{"compound": "Sr₂CuAlO₅", "space_group": "No. 46", "system": "wavelength: 555, thickness: 200", "method": "r2SCAN", "smallest eigenvalue of the plasma frequency tensor [eV]": 1.54, "principal plasma energy ratio ħω_p,mid/ħω_p,max": 0.99, "reflectance at 555 nm [%]": 24, "localised surface plasmon Q factor (−ε1/ε2) for 555 nm light": 0.00, "color coordinate L*": 58, "a* (CIE 1976 L*a*b*)": -2}
{"compound": "VWO₄", "space_group": "No. 13", "method": "r2SCANh", "maximum local magnetic moment [μB]": 2.11, "spontaneous magnetization [T]": 0.00, "energetic preference for ferromagnetism over the lowest-lying alternative ordering [meV per magnetic atom]": -60}
{"compound": "Ti₄C₃", "space_group": "No. 65", "system": "spin-orbit: if heavy", "method": "isotropic Eliashberg theory in r2SCAN", "isotropic Eliashberg Tc (r2SCAN, SOC-corrected where applicable) [K]": 0.0}
{"compound": "InGaTe₅", "space_group": "No. 82", "method": "an independent-particle absorption spectrum (r2SCAN+rVV10, shifted to HSE06's gap)", "calculated absorption onset offset E_onset − Eg [eV]": 0.05}
{"compound": "Ti₃Fe₄SiTe₂", "space_group": "No. 156", "method": "r2SCAN+rVV10", "theoretical density [g/cm³]": 7.52, "energy relative to competing phases [meV atom⁻¹]": 170, "atomization energy per atom [eV per atom]": 4.82}
{"compound": "ordered In₀.₅Ga₀.₅Te₀.₅Se₀.₅", "space_group": "No. 160", "system": "temperature: 300", "method": "Boltzmann equation in r2SCAN+rVV10", "average lattice thermal conductivity at 300 K from the Boltzmann transport equation with r2SCAN [W/mK]": 8.22, "worst-direction phonon thermal conductivity kph at 300 K (Boltzmann transport, r2SCAN) [W/mK]": 1.46, "ratio of maximum to minimum directional lattice thermal conductivity at 300 K from the Boltzmann transport equation with the r2SCAN functional": 7.97, "mean relative phonon linewidth at 300 K (BTE, r2SCAN) [%]": 0.84, "relative coherence contribution to the lattice thermal conductivity at 300 K (BTE, r2SCAN) [%]": 0.33}
{"compound": "LuZrCdTl₅", "space_group": "No. 47", "system": "(120) slab", "method": "r2SCAN", "workfunction [eV]": 3.95}
{"compound": "Hg₂O", "space_group": "No. 152", "method": "r2SCAN+D4", "volume per atom [Å^3/atom]": 19.1}
{"compound": "LiGa₃N₃H", "space_group": "No. 156", "system": "temperature: 300", "method": "Boltzmann equation in PET-MAD, on a structure that the potential relaxed and DFT didn't", "ratio of coherences' conductivity κC to total lattice thermal conductivity at 300 K (Boltzmann equation, machine-learned force field) [%]": 0.28, "4ph share of the total scattering rate of heat-carrying phonons at 300 K (phonon BTE with an ML potential) [%]": 5.5, "Λ50 at 300 K (phonon BTE, MLIP) [nm]": 141.6, "a-axis lattice thermal conductivity at 300 K (BTE, machine-learned potential) [W/mK]": 62.82, "phononic thermal conductivity κph parallel to the crystallographic b axis at 300 K from the BTE with a machine learning potential (MLP) [W/mK]": 62.82, "lattice thermal conductivity along the c axis at 300 K (BTE, MLIP) [W/mK]": 6.17}
{"compound": "Ta₂VMn₃", "space_group": "No. 164", "method": "r2SCAN", "volume per atom [Å^3/atom]": 13.3}
{"compound": "Ta2OsIr3Zn2", "space_group": "P42/nnm", "method": "r2SCAN", "magnetization M [Bohr magnetons per atom]": 0.00}
{"compound": "VSiO₃", "space_group": "No. 148", "system": "temperature: 300", "method": "Boltzmann equation in the hybrid HSE06", "mean relative phonon linewidth at 300 K (BTE, HSE06) [%]": 0.70, "κC/(κP + κC) at 300 K (phonon BTE, HSE06) [%]": 1.00}
{"compound": "Ca₂Co₁₁O₂₂", "space_group": "No. 2", "system": "temperature: 300", "method": "r2SCAN+U", "Γ_4ph/Γ_total of heat-carrying phonons at 300 K (r2SCAN+U, BTE) [%]": 3.7, "MFP above which phonons contribute half of κL at 300 K from the Boltzmann transport equation with r²SCAN+U [nm]": 37.3}
{"compound": "ZnCoRhO₄", "space_group": "No. 91", "method": "r2SCAN", "magnetization M [Bohr magnetons per atom]": 0.00}
{"compound": "Ag3Sn4SiP6", "space_group": "I-42m", "method": "r2SCAN", "shear modulus of elasticity [GPa]": 32, "Young's modulus (Y) [GPa]": 83}
{"compound": "SrLaAlO4", "space_group": "I4mm", "system": "(001) surface", "method": "r2SCAN", "remark": "may be polar", "surface energy [J/m2]": 1.10}
{"compound": "SiSe", "space_group": "Cmc21", "method": "r2SCAN+D4", "ΔEf [eV per atom]": -0.34}
{"compound": "Pd6HfO8", "space_group": "Fm-3m", "system": "(311) surface", "method": "r2SCAN", "remark": "may be polar", "surface energy [J/m2]": 1.50}
{"compound": "CaAgI₃", "space_group": "No. 12", "method": "r2SCAN", "shear modulus of elasticity [GPa]": 4, "Young's modulus (Y) [GPa]": 10}
{"compound": "NaBaP", "space_group": "No. 189", "method": "TASK", "calculated band gap [eV]": 1.99}
{"compound": "ordered Li₂ZnGa₀.₅Al₀.₅", "space_group": "No. 115", "system": "spin-orbit: if heavy", "method": "r2SCAN", "r2SCAN square-wire resistivity ρ (w = 8 nm, T = 300 K, any SOC correction included) [μΩ-cm]": 19.9}
{"compound": "ordered BeSn₀.₅Ge₀.₅P₂", "space_group": "No. 115", "system": "temperature: 300", "method": "Boltzmann equation in PET-MAD, on a structure that the potential relaxed and DFT didn't", "isotropic average of the lattice thermal conductivity κl at 300 K from MLP-based BTE calculations [W/mK]": 44.96, "largest principal value of the lattice thermal conductivity tensor at 300 K (machine learning interatomic potential, phonon BTE) [W/mK]": 54.50, "lowest principal lattice thermal conductivity (LTC) at 300 K from a phonon BTE calculation with a machine learning potential (MLP) [W/mK]": 25.88, "κL,max/κL,min at 300 K (MLIP, BTE)": 2.11, "mean lattice contribution to the thermal conductivity at 300 K with all elements monoisotopic (Boltzmann equation, machine-learnt potential) [W/mK]": 54.19, "mean ratio of phonon linewidth to phonon frequency at 300 K from the Boltzmann equation with MLIP force constants [%]": 0.33}
{"compound": "ordered RuTe₁.₅Se₀.₅", "space_group": "No. 4", "system": "(101̄) slab", "method": "r2SCAN", "surface energy [J/m2]": 1.13}
{"compound": "Ta2O3N", "space_group": "Pn-3m", "method": "r2SCAN", "theoretical density [g/cm³]": 11.52, "energy relative to competing phases [meV atom⁻¹]": 397, "atomization energy per atom [eV per atom]": 7.05, "DOS at EF [per eV per atom]": 0.51}
{"compound": "LiAg3Si2P4", "space_group": "C2", "system": "temperature: 300", "method": "Boltzmann equation in r2SCAN", "mean relative phonon linewidth at 300 K (BTE, r2SCAN) [%]": 8.90}
{"compound": "Na₄AgAlTe₄", "space_group": "No. 61", "system": "temperature: 300", "method": "r2SCAN+rVV10", "4-phonon to total scattering rate ratio for heat-carrying modes (phonon BTE, r2SCAN, 300 K) [%]": 16.1, "MFP below which phonons contribute 50% of κ_lat at 300 K (r²SCAN, BTE) [nm]": 13.6}
{"compound": "Au₄Sn", "space_group": "No. 166", "method": "r2SCAN+rVV10, from the Fermi surface", "mean plasma frequency [eV]": 7.02}
{"compound": "BeGaAsTe", "space_group": "No. 31", "system": "(100) slab", "method": "r2SCAN+rVV10", "surface energy [J/m2]": 0.65}
{"compound": "Tl₂S", "space_group": "No. 164", "method": "a learned potential, on a structure that the potential relaxed and DFT didn't", "volume after relaxation with a machine-learning interatomic potential instead of DFT [Å^3/atom]": 29.04, "ΔEf with both energy and relaxation from an ML potential instead of DFT [eV per atom]": -0.297, "ML-potential decomposition energy (negative if stable, structure relaxed by the potential and not by DFT) [meV atom⁻¹]": 22, "observed": "volume 28.71 Å³/atom (diffraction); Tl2S (R-3): formation enthalpy -97.1 kJ/mol (298 K)"}
{"compound": "Li₅Ag₃Ti₄O₁₂", "space_group": "No. 12", "method": "HSE06", "magnetization M [Bohr magnetons per atom]": 0.00}
{"compound": "LiHf₆N₈", "space_group": "No. 225", "system": "(100) slab", "method": "r2SCAN", "surface energy [J/m2]": 1.35}
{"compound": "Nb₁₅Si₄N₂₁", "space_group": "No. 187", "method": "r2SCAN", "remark": "the magnetic order is undecided", "magnetization M [Bohr magnetons per atom]": 0.04}